{"compound": "TiTe3", "space_group": "P4/mmm", "method": "r2SCAN meta-GGA", "remark": "without LO-TO splitting", "highest Γ-point phonon frequency [cm-1]": 167}
{"compound": "CuF6Ge", "space_group": "P-1", "method": "r2SCAN meta-GGA", "remark": "without LO-TO splitting", "highest Γ-point phonon frequency [cm-1]": 658}
{"compound": "PdO2 (palladium oxide)", "space_group": "P6_3mc", "system": "+0.5% isotropic strain within the (0001) plane", "method": "rev-vdW-DF2", "remark": "without LO-TO splitting", "highest Γ-point phonon frequency [cm-1]": 580}
{"compound": "CaHgBr2 (calcium mercury bromide)", "space_group": "R-3m", "method": "WC", "remark": "without LO-TO splitting", "highest Γ-point phonon frequency [cm-1]": 264}
{"compound": "ordered In0.75Ga0.25P0.5As0.5", "space_group": "Amm2", "system": "shear strain of +3.38% between the [100] and [010] directions", "method": "r2SCAN meta-GGA", "remark": "doubtful: the differences between the cells may be largely numerical noise or rounding; without LO-TO splitting", "highest Γ-point phonon frequency [cm-1]": 329}
{"compound": "ordered Sn2.5Ge0.5Si2C", "space_group": "Cm", "system": "-2% isotropic strain within the (001) plane", "method": "PET-MAD-S 1.6 (machine-learned potential)", "remark": "without LO-TO splitting", "highest Γ-point phonon frequency [cm-1]": 812}
{"compound": "TiNb2Al9", "space_group": "Fmmm", "system": "at 7.5 GPa", "method": "DFT (PBEsol)", "remark": "without LO-TO splitting", "highest Γ-point phonon frequency [cm-1]": 412}
{"compound": "LiO (lithium oxide)", "space_group": "P4_2/mnm", "expt.": "LiO (P63/mmc): highest zone-centre phonon = 790 cm⁻¹ (powder, Raman)", "method": "BLYP", "remark": "without LO-TO splitting", "highest Γ-point phonon frequency [cm-1]": 811}
{"compound": "La2SbSe", "space_group": "P4/mmm", "method": "PET-OMat-S (machine-learned potential)", "remark": "without LO-TO splitting", "highest Γ-point phonon frequency [cm-1]": 162}
{"compound": "Ag6As2O6SSe", "space_group": "R3", "method": "r²SCAN+D3(BJ)", "remark": "without LO-TO splitting", "highest Γ-point phonon frequency [cm-1]": 1040}
{"compound": "K2BaMo2O8", "space_group": "R-3m", "method": "r2SCAN meta-GGA", "remark": "without LO-TO splitting", "highest Γ-point phonon frequency [cm-1]": 920}
{"compound": "CdI2-type S2Si", "space_group": "P-3m1", "expt.": "S2Si (bulk chain structure of edge-sharing tetrahedra, Ibam): highest zone-centre phonon = 630 cm⁻¹ (Raman)", "method": "rev-vdW-DF2", "remark": "without LO-TO splitting", "highest Γ-point phonon frequency [cm-1]": 558}